crystal  space group  case  method  remark  result  expt.
MnSe2O6  P21/c, no. 14  Sb-on-Se substitution, with 12.5% antimony  PBEsol  -  net spin moment of the cell 11 μB; largest spin moment on one atom 2.668 μB  -
RuNiGe2  P4/mmm  (110) surface, 8.6 Å film  PBE  -  density of states within about 0.2 eV of the Fermi level 0.665 states/eV per atom  -
Al2GaB3N3As3  P-62m  -  PBEsol+D3(BJ)  -  mean electron mass 0.26 electron masses  -
ordered Hf0.5Ti0.5Si  Pmn21, no. 31  As-on-Si substitution (next to 3 Hf, 2 Si and 4 Ti), 1 of 16 replaced  PBE  -  density of states within about 0.4 eV of the Fermi level 0.365 states/eV per atom  -
ordered W0.5Mo0.5SSe  Pm, no. 6  ultrathin sheet, 2 layers thick  r2SCAN+D3(BJ)  -  mean distance to the nearest neighbour 2.445 Å; height between the outermost atoms 9.613 Å; mean spacing of the layers 6.391 Å  -
Li2Be2GeS  P4mm  -  LDA  -  theoretical widest gap near the Fermi level 0.509 eV; theoretical gap between filled and empty levels 0.509 eV  -
CoFe2Mn(11-20) surface  P3m1, no. 156  3.7-Å-thick slab  MEAM (force field)  doubtful: the cells may differ in a second way, such as a distortion that only some of them made, so their differences needn't come from the stated change  surface energy 2.13 J/m²  -
h-RuZrP  P-62m, no. 189  -  WC  -  density of states within about 0.4 eV of the Fermi level 0.531 states/eV per atom  -
B20 FeSi(001) surface  -  6.7-Å-thick slab  SCAN  doubtful  theoretical band gap 0.00 eV  bulk FeSi (ε, B20, P213): band gap 0.06 eV
CuPt-ordered GaAlAs2  R3m  Si substituting for Al, 1 in 7  PBEsol  doubtful  lattice constant c 19.67 Å  -
ordered In0.5Ga0.5Se  Cm, no. 8  -  r2SCAN+rVV10  -  volume 25.3 Å³ per atom  -
MoGaAs  I4mm  -  PBEsol  -  energy of formation -0.28 eV per atom  -
Zn4S3Se  P3m1  neutral S vacancy (site 2 of 3), 32-atom cell, from the pure elements  PET-OMat-S (machine-learned potential)  -  defect formation energy 3.63 eV  -
TaAs  -  (100)-cut slab, ≈9-Å-thick layer  PBE  -  lattice constant a 3.465 Å; lattice constant b 11.76 Å; mean distance to the nearest neighbour 2.583 Å; height between the outermost atoms 7.151 Å  -
C  R-3m  sheet, 4 layers  r2SCAN  doubtful  work function 4.34 eV  C (graphene, P63/mmc): work function 4.6 eV (monolayer)
GaCuSSe  P3m1, no. 156  -  PBE  -  density of states within about 0.4 eV of the Fermi level 0.263 states/eV per atom  -